Calculated properties

At the r²SCAN level, Cu2MgO4 (I4_1/a) shows a density ρ of 5.331 g/cm³, an average nearest-neighbor distance of 1.871 angstrom, a cell length a of 5.368 angstrom, a lattice parameter c of 9.313 angstrom and an average Mg-site bond length (8 nearest neighbors) of 2.260 angstrom.
At the PBEsol+DMFT level, BTiZn (P-3m1) shows a largest long-lived d-shell local moment in the paramagnetic state of 0.065 μ_B, a largest instantaneous d-shell magnetic moment of 1.614 μ_B and a QP mass enhancement of 1.101.
According to BEEF-vdW, 1T-S2Sn (+1.6% biaxial strain parallel to (10-10), zero out-of-plane strain) (remark: without LO-TO splitting) has a highest optical phonon frequency at Γ of 324 cm^-1. In the lab, unstrained S2Sn (P-3m1) shows a highest zone-centre phonon of 339 cm⁻¹ (single crystal, room-temperature far-infrared reflectivity).
According to MS1, Al3BW8 (P422) has a ΔH_f of 0.2 eV/atom.